Computed values

| compound | space group | functional | volume [Å³/atom] | expt. |
|---|---|---|---|---|
| BaHgO2 (barium mercury oxide) | P6_3/mmc | r²SCAN+rVV10 | 23.4 | BaHgO2 (P6322): volume 20.59 Å³/atom (diffraction) |
| Hf2ReTc3 intermetallic | R-3m | r2SCAN meta-GGA | 16.8 | - |
| H3B7O9 | C2 | DFT (PBE) | 27.4 | - |
| Pt4Se3Cl2 | P-3m1 | r²SCAN+rVV10 | 20.2 | - |
| Rb2PdCr9S16 (rubidium palladium chromium sulfide) | P-1 | r2SCAN meta-GGA | 19.0 | - |
| C2H6SBr4 | P21/m | r²SCAN+D4 | 18.0 | - |
| CsRuP2O8 | P-3m1 | r2SCAN meta-GGA | 16.7 | - |
| NiRbIO6 | P312 | r²SCAN+rVV10 | 15.0 | - |
| K5AuP2 (potassium gold phosphide) | P6_3/mmc | DFT (PBE) | 33.2 | volume 32.18 Å³/atom (diffraction) |
| Cu3BS3 | R3c | HSE06 hybrid DFT | 17.2 | - |
| Cs2AgCuF6 (cesium silver copper fluoride) | P4_2/mnm | r2SCAN meta-GGA | 16.6 | - |
| Fe5NiAs6 | C2/m | r2SCAN meta-GGA | 14.5 | - |